At the optB88-vdW level, a free-standing 2D crystal of tetragonal BiOI in P4/nmm (1 layer) shows a calculated E_gap of 1.6 eV. Measurements on bulk BiOI (matlockite (PbFCl type), P4/nmm) find a band gap of 1.89 eV (single crystal, indirect). According to DFT-HSE06, Pb2SeTe in P-1 has a calculated largest energy gap near the Fermi level of 0.900 eV and a calculated occupied-unoccupied gap of 0.900 eV. Experimentally, PbSe0.5Te0.5 (alloy, Fm-3m) has a band gap of 0.3 eV (300 K, optical gap). According to DFT-PBE, the (11-20) surface plane of Pb3CdS4 in R-3m (10.2 Å film) has an E_surf of 0.4 J m⁻². According to DFT-PBEsol, WVC in P3m1 has a calculated E_gap of 0.0 eV. At the PBE0 level, a N-on-O substitution in La2O3 in P6/mmm (1 in 18) shows a calculated occupied-unoccupied gap of 3.138 eV, a total spin moment per cell of 1 μ_B and a largest local spin magnetic moment μ_spin of 0.545 μ_B. At the DFT (LDA) level, the (100) surface of Na4ZrCO6 in C2 (4.7 Å film) (remark: doubtful: it includes the strain energy of another functional's geometry) shows an E_surf of 0.7 J m⁻². According to optB88-vdW, a sheet of HfTaSe4 in C2/m (2 layers) has an E_vac − EF of 5.1 eV. According to PBE+D3(BJ), Rh substituting for Pt in TiPtSe4 in P-3m1 (1 in 6) has an a of 3.636 Å, a lattice constant c of 21.55 Å, an avg. dopant–NN distance (6 neighbors) of 2.466 Å and a change in average atomic volume of -0.633 %. At the DFT-PBE level, the (100) surface of LaCu2Si2 in I4/mmm (6.2 Å film) shows a near-Fermi-level density of states (DOS, window half-width ≈ 0.2 eV) of 0.610 states/eV per atom. At the DFT-PBEsol level, the (1 0 0) surface plane of MgAs2O6 in P4_2/mnm (4.5 Å film) shows an E_surf of 0.6 J m⁻². According to LDA (VWN), the (0 0 1) surface plane of rock-salt TiN (19.1 Å film) has a near-Fermi-level density of states (DOS, window half-width ≈ 0.2 eV) of 0.414 states/eV per atom. At the rVV10 level, Bi substituting for Sn in SnGeTe2 in Pmn21 (25% Bi) shows a near-Fermi-level density of states (DOS, window half-width ≈ 0.4 eV) of 0.212 states/eV per atom. According to MACE-MPA-0 (machine-learned potential), GeSi13 in R3m has a second-order elastic constant C44 of 42.12 GPa, a Hill-averaged Poisson ratio of 0.261 and a calculated Vickers hardness (empirical relation) of 7.288 GPa. At the PBE+D3(BJ) level, a free-standing 2D crystal of Sb4Ga2Se6Te3 in Cm (2 layers) shows a mean nearest-neighbour distance of 2.707 Å, a distance between the outermost atomic planes of 17.10 Å and an average layer spacing d_avg of 9.665 Å. According to DFT (LDA), the (0 0 1) surface plane of fcc La in Fm-3m (15.4 Å film) (remark: doubtful: it includes the strain energy of another functional's geometry) has an E_surf of 0.8 J m⁻². At the DFT-PBEsol level, the (10-10) surface plane of WN in P6_3/mmc (4.9 Å film) shows a mean nearest-neighbour distance of 2.103 Å, a slab thickness between the outermost nuclei of 3.678 Å and a shortest interatomic distance of 2.103 Å. At the DFT (LDA) level, a slab model of the (100) surface of RuCoSi2 (about 9 Å thick, with Pt for the outermost Ru) shows a magnetic moment of 0.0 Bohr magnetons per atom. According to AM05, the (10-10) surface plane of NbTiN2 in P-3m1 (7.6 Å film) (remark: doubtful: it includes the strain energy of another functional's geometry) has an E_surf of 2.1 J m⁻². At the PBE+D3(BJ) level, WNbO4 in P-6m2 (remark: doubtful) shows a near-Fermi-level density of states (DOS, window half-width ≈ 0.4 eV) of 0.330 states/eV per atom. According to DFT-PBEsol, the (0 1 0) surface plane of Si5C2Ge3 in Cm (5.3 Å film) (remark: doubtful: the cell's symmetry or starting geometry may have kept it from a lower structure) has a near-Fermi-level density of states (DOS, window half-width ≈ 0.2 eV) of 0.358 states/eV per atom. At the DFT-PBE level, the (0 0 1) surface plane of Ta2VSi6 in C222 (13.0 Å film) shows an E_vac − EF of 4.0 eV. At the r2SCAN+rVV10 level, a Cl-on-S substitution (site 1 of 2) in 3R-NbS2 in R3m (12.5% Cl) shows a near-Fermi-level density of states (DOS, window half-width ≈ 0.4 eV) of 0.475 states/eV per atom. At the DFT-r2SCAN level, the (10-10) surface of Sn3SeTe2 in P-3m1 (11.3 Å film) shows a conduction band minimum below the vacuum level of 4.2 eV. According to PBEsol+D3, CaCdC2O6 in R-3 has an electron effective mass of 0.87 m_0.